| Formula | Symmetry | System | Method | Remark | Result | expt. |
|---|---|---|---|---|---|---|
| VTaO<sub>5</sub> | P2<sub>1</sub>/m | applied [100]–[010] shear of +3.6% | PBE+D3(BJ) | doubtful: the cells may differ in a second way, such as a distortion that only some of them made, so their differences needn't come from the stated change | hole mass (harmonic mean over directions) 2.521 m_e; energy relative to the unstrained cell 2.853 meV/atom; shear stress 2.231 GPa | - |
| Mg<sub>4</sub>GeSiO<sub>8</sub> | P3m1 | - | GGA-PBE | - | hole mass (harmonic mean over directions) 3.443 m_e | - |
| NbV<sub>2</sub>TiSi<sub>8</sub> | Pmm2 | - | r2SCAN meta-GGA | - | energy of formation -0.36 eV per atom | - |
| Al<sub>5</sub>InP<sub>6</sub> | Pmm2 | - | GFN1-xTB (tight binding) | - | shear modulus (Hill average) 31.89 GPa; Young's modulus (Hill average) 83.02 GPa; Poisson's ratio (Hill average) 0.301; Vickers hardness (empirical estimate) 4.816 GPa; longitudinal speed of sound in a polycrystal 6.447 km/s; transverse speed of sound in a polycrystal 3.437 km/s | - |
| Ga2Al2PN3 | Amm2 | Ama2 order | GGA-PBE | - | energy of formation -0.57 eV per atom | - |
| ordered Hf<sub>0.5</sub>Ti<sub>0.5</sub>Si<sub>2</sub> | F222 | - | revTPSS | - | density of states within about 0.2 eV of the Fermi level 0.347 states/eV per atom | - |
| VMgPCl | P4/mmm | - | GGA-PBEsol | - | largest spin moment on one atom 2.508 μB | - |
| PbGeO2 | Cm | at 2 GPa | DFT-LDA | - | volume 15.3 Å³ per atom | - |
| ZnCdMg<sub>4</sub>As<sub>4</sub> | Pm | - | GGA-PBE | - | hole mass (harmonic mean over directions) 0.357 m_e | - |
| CaCu5-type Co<sub>5</sub>Y | - | - | GGA-PBE | - | volume 13.7 Å³ per atom | volume 13.88 Å³/atom (diffraction) |
| SnHg<sub>2</sub>MgO<sub>5</sub> | P3m1 | - | revPBE+D3(BJ) | - | density of states within about 0.2 eV of the Fermi level 0.461 states/eV per atom | - |
| KNa2Cl3 | Immm | +2% uniaxial strain along [100] | PET-OMAD-S (machine-learned potential) | - | volume 25.2 Å³ per atom | - |
| NbVO<sub>4</sub> | Cmmm | +2% (010) biaxial strain | GGA-PBEsol | - | lattice constant a 6.702 Å; lattice constant b 6.604 Å; lattice constant c 3.010 Å; density 5.181 g/cm³; mean distance to the nearest neighbour 1.990 Å; shortest distance from V to its first shell of neighbours 1.975 Å | - |
| MoSeO4 | P2/m | at 5 GPa | GGA-PBEsol | - | volume 11.2 Å³ per atom | - |
| tantalum(V) oxide | Pmmn | +1.5% (001) biaxial strain | HSE06 hybrid DFT | doubtful: it includes the strain energy of another functional's geometry | energy relative to the unstrained cell 11.09 meV/atom | - |
| NbW2MoSe8 | Pmm2 | -1.5% biaxial strain in the (010) plane | GGA-PBE | - | theoretical band gap 0.00 eV | - |